compound & space group & case & method & remark & result & lab value \\
\hline
hexagonal cadmium telluride & P63mc, #186 & - & GGA-PBE & - & atomic volume 36 Å3/atom & CdTe (F-43m): volume 34.01 Å³/atom (diffraction) \\
monoclinic ScInN2 & Cm, #8 & ε = -3.6% along [100], all other strain components zero & GGA-PBEsol & - & mean distance to the closest neighbouring atom 2.184 Å; smallest first-neighbour distance of indium 2.196 Å; distance from indium to the furthest atom in its first coordination sphere 2.335 Å & - \\
Ag2InSn & Cmmm & +2% biaxial strain in the (010) plane, other dimensions held & GGA-PBE & doubtful & average DOS within approximately ±0.2 eV of the Fermi level 0.344 states/eV per atom & - \\
cubic In3GaN4 & P-43m, #215 & - & B3LYP & - & theoretical E_g (direct) 1.247 eV & - \\
hexagonal MoPdGe & P-62m, #189 & - & MACE-MPA-0 (machine-learned potential) & doubtful: it relaxed to a cell whose proportions differ from the given one's by over 8% & ΔE_f -0.2 eV/atom & - \\
Hg5S3Te2 & I-4m2 & - & PET-OMat-S (machine-learned potential) & - & ΔE_f -0.1 eV/atom & - \\
trigonal Si3H & P-3m1, #164 & biaxial ε_∥ = +1%, (0001) plane & rev-vdW-DF2 & - & unit-cell parameter a 3.891 Å; cell length c 11.20 Å; density 1.929 g/cc; mean distance to the closest neighbouring atom 1.939 Å; smallest first-neighbour distance of silicon 1.505 Å; distance from silicon to the furthest atom in its first coordination sphere 2.381 Å & - \\
PdCoOTe & R3m & on the lattice of PdCoOSe & GGA-PBE & - & average DOS within approximately ±0.2 eV of the Fermi level 0.602 states/eV per atom; average Fermi velocity 3.101 10⁵ m/s; spin polarisation of the electronic states near the Fermi level -30.27 %; largest local spin magnetic moment μ_spin 1.914 Bohr magnetons & - \\
trigonal Cu2MgSiO4 & P-3m1, #164 & - & SevenNet-l3i5 (machine-learned potential) & - & atomic volume 11 Å3/atom & - \\
Ga8N5As3 & P3m1 & - & SCAN & - & average DOS within approximately ±0.4 eV of the Fermi level 0.182 states/eV per atom & - \\
tetragonal ZnLa2O4 & I4/mmm, #139 & shear strain of +2.25% between the [110] and [001] directions & GGA-PBEsol & - & strain-induced change in total energy 1.114 meV atom⁻¹; shear stress component 1.223 GPa & - \\
Li2NaAs & Fm-3m & - & GGA-PBEsol & - & atomic volume 16 Å3/atom & - \\
GaBAsP & R3m & +1.5% uniaxial strain along [1-100] & HSE06@PBE & - & theoretical band-gap energy 1.3 eV & - \\
monoclinic MoTaAs3 & C2/m, #12 & - & GGA-PBE & - & ΔE_f -0.3 eV/atom & - \\
orthorhombic ZrHf7Si8 & Pmmm, #47 & P = 8 GPa & LDA & - & theoretical band-gap energy 0.0 eV & - \\
Zr2CSn MAX phase & - & +1.6% [11-20] uniaxial strain & r²SCAN & - & theoretical band-gap energy 0.0 eV & - \\
rhombohedral Ge3Hf3N8 & R3, #146 & - & LDA & - & harmonic mean of the directional hole effective masses 1.323 m_e & - \\
hexagonal germania & - & - & MACE-MPA-0 (machine-learned potential) & - & E − E(Pbcn) -40.85 meV atom⁻¹ & - \\
Ga3Al3N3As2P & P31m & -3.6% biaxial strain in the (0001) plane & GGA-PBEsol & - & average DOS within approximately ±0.4 eV of the Fermi level 0.167 states/eV per atom; strain-induced change in total energy 27.64 meV atom⁻¹; half-trace of the in-plane stress tensor (compression negative) -7.584 GPa & - \\
monoclinic ZrMo2SnS8 & P2, #3 & - & MS2 & - & average DOS within approximately ±0.4 eV of the Fermi level 0.507 states/eV per atom & - \\
NaTlF4 & R-3m & - & PET-MAD-S 1.6 (machine-learned potential) & - & isotropic shear modulus μ (Hill approximation) 24.32 GPa; Young's modulus (Voigt–Reuss–Hill average) 64.82 GPa; elastic stiffness constant C11 111.1 GPa; elastic stiffness constant C12 61.10 GPa; elastic stiffness constant C13 44.89 GPa; elastic stiffness constant C33 75.45 GPa & - \\
rhombohedral ZnBi2SiO6 & R3, #146 & - & MACE-MPA-0 (machine-learned potential) & - & lowest ω_opt(Γ) (< 0 if imaginary) 87.03 cm^-1 & - \\
trigonal Li2CuClBr2 & P3m1, #156 & - & GGA-PBE & - & ΔE_f -1.2 eV/atom & - \\
tetragonal indium(I) chloride & I4/mmm, #139 & - & LDA (VWN) & - & harmonic mean of the directional hole effective masses 0.599 m_e & - \\